Computed values

formula	symmetry	method	average volume per atom [Å^3/atom]	experimental value
monoclinic Si2Se	P2/c	r2SCAN+rVV10	22.2	-
tetragonal Y2SiTe	I4_1/amd	r2SCAN+rVV10	27.2	-
alpha-Cs3Sb2Cl9	P-3m1	r2SCAN+rVV10	32.1	Cs3Sb2Cl9 (P321): volume = 33.68 Å³/atom (diffraction)
rhombohedral Ni16AlSn15O48	R3	r2SCAN+U	11.0	-
orthorhombic Mg2SiO4	Pbam	hybrid DFT (HSE06)	8.8	Mg2SiO4 (Pnma): volume = 10.34 Å³/atom (diffraction)
rhombohedral K3Pt7B2	R-3m	DFT (r2SCAN)	17.3	-
tetragonal Ag2ZnSiTe4	I-4	r2SCAN+rVV10	29.4	-
tetragonal CuGa3As2Te2	P-4m2	r2SCANh	24.8	-
monoclinic Pd8Au2Al	C2/m	DFT (r2SCAN)	15.2	-
rhombohedral AgAsS2	R-3	DFT (r2SCAN)	22.1	volume = 21.44 Å³/atom (diffraction)
CuAl2-type FeSn2	-	DFT (PBEsol)	18.1	volume = 18.92 Å³/atom (295 K, diffraction)
antifluorite Rb2Se	Fm-3m	hybrid DFT (HSE06)	43.7	volume = 42.97 Å³/atom (diffraction)